Calculated properties

We ran DFT (PBE) on RuRhCo2 intermetallic (space group Cm) (biaxially strained by +2% in the (010) plane) and found that its volume is 12.7 Å³/atom. When rock-salt nickel monoxide (pressurized to 10 GPa) is calculated with DFT (PBE) (remark: doubtful), the volume is 8.6 Å³/atom. When NiO (Fm-3m) at ambient pressure is measured, the volume is 9.12 Å³/atom (diffraction). We ran DFT (PBE) on Zr2Ti2VN5 (zirconium titanium vanadium nitride) (space group R-3m) (biaxially strained by +0.8% in the (0001) plane) and found that its volume is 10.6 Å³/atom. We ran PET-OMat-S (machine-learned potential) on RuTiSi4 (space group R-3m) and found that its volume is 15.6 Å³/atom. We ran DFT (r2SCAN) on B2 PdIn (-1.5% strain applied along the [001] axis) and found that its volume is 17.5 Å³/atom. When Sn2SSe (space group Pmm2) is calculated with DFT (PBEsol), the volume is 25.3 Å³/atom. When Sr2HfTiO6 (strontium hafnium titanium oxide) (space group I4/m) is calculated with PBE+U, the volume is 13.2 Å³/atom. When PtAg2H2 (platinum silver hydride) (space group Immm) (+1.5% strain applied along the [010] axis) is calculated with PET-MAD-S 1.6 (machine-learned potential), the volume is 12.0 Å³/atom. We ran DFT (PBE) on ordered Li3P0.5As0.5 (space group P-6m2) (biaxially strained by +3% in the (10-10) plane) and found that its volume is 16.3 Å³/atom. When PdNiAgIn2 (space group P3m1) (-0.75% biaxial strain in the (0001) plane) is calculated with MACE-MPA-0 (machine-learned potential), the volume is 18.6 Å³/atom. When rock-salt lanthanum mononitride (biaxially strained by +1% in the (001) plane) is calculated with PBEsol+SOC, the volume is 18.3 Å³/atom. As measured, unstrained LaN (Fm-3m) has a volume of 18.30 Å³/atom (diffraction). We ran DFT (PBEsol) on YCuOS (space group Pmm2) and found that its volume is 16.6 Å³/atom. We ran Stillinger-Weber (force field) on Cd2Zn8S8TeSe (space group Pm) (-1.5% strain applied along the [100] axis) and found that its volume is 21.8 Å³/atom. When molybdenum mononitride (space group P6_3/mmc) (-0.8% strain applied along the [11-20] axis) is calculated with SevenNet-0 (machine-learned potential), the volume is 10.2 Å³/atom. Experiment gives unstrained MoN (P63mc) a volume of 10.01 Å³/atom (diffraction). We ran DFT (PBEsol) on YScAlN3 (yttrium scandium aluminum nitride) (space group Imm2) (pressurized to 12 GPa) and found that its volume is 10.8 Å³/atom. When ReTcB4 (rhenium technetium boride) (space group C2/m) is calculated with MACE-MPA-0 (machine-learned potential), the volume is 9.1 Å³/atom. We ran DFT (PBEsol) on V2CN (space group P-3m1) (spins ferromagnetic) and found that its volume is 8.7 Å³/atom. We ran PET-OMat-S (machine-learned potential) on NiFe intermetallic (space group R-3m) (biaxially strained by +0.5% in the (0001) plane) and found that its volume is 11.3 Å³/atom. As measured, unstrained NiFe (P4/mmm) has a volume of 11.49 Å³/atom (diffraction). We ran PET-MAD-S 1.6 (machine-learned potential) on InGaAl2Sb4 (indium gallium aluminum antimonide) (space group Cm) and found that its volume is 30.6 Å³/atom. When ReRu9 intermetallic (space group P-6m2) is calculated with PET-OMat-S (machine-learned potential), the volume is 13.9 Å³/atom. When alpha-molybdenum diboride (space group P6/mmm) is calculated with DFT (PBEsol), the volume is 8.6 Å³/atom. When MoB2 (P6/mmm) is measured, the volume is 8.36 Å³/atom (diffraction). We ran PET-MAD-S 1.6 (machine-learned potential) on Hf3Ta2NbC6 (space group C2/m) (+2% biaxial strain in the (001) plane) and found that its volume is 12.0 Å³/atom. We ran DFT (PBEsol) on hexagonal close-packed columbium and found that its volume is 18.0 Å³/atom. As measured, Nb (Im-3m) has a volume of 17.98 Å³/atom (diffraction). We ran DFT (LDA) on ordered Al0.25In0.75As (space group Cm) and found that its volume is 26.1 Å³/atom. We ran AM05 on NbMoN2 (space group P-3m1) (-1% biaxial strain in the (0001) plane) and found that its volume is 10.0 Å³/atom. When GaVS4 (space group Cmmm) is calculated with PET-OMAD-S (machine-learned potential), the volume is 18.4 Å³/atom. When Cs2Se (space group P63/mmc) (at 2 GPa) is calculated with DFT (r2SCAN), the volume is 38.0 Å³/atom. When WPb2 (space group P6222) is calculated with DFT (PBE), the volume is 22.8 Å³/atom. When Ni3Sb (nickel antimonide) (space group P6_3/mmc) (biaxially strained by +1.5% in the (0001) plane) is calculated with PET-OMAD-S (machine-learned potential), the volume is 12.6 Å³/atom. In the lab, unstrained Ni3Sb (Pmmn) shows a volume of 13.02 Å³/atom (diffraction). We ran DFT (PBE) on zinc-blende gallium(III) antimonide (space group F-43m) and found that its volume is 30.0 Å³/atom. When KBiF6 (space group P42/mcm) (at 8 GPa) is calculated with DFT (PBEsol), the volume is 14.4 Å³/atom. In experiments on KBiF6 (P-4c2) at ambient pressure, the volume is 17.33 Å³/atom (diffraction). When Ga3AlN3P (space group Cm) (-3% strain applied along the [001] axis) is calculated with PET-MAD-S 1.6 (machine-learned potential), the volume is 12.9 Å³/atom.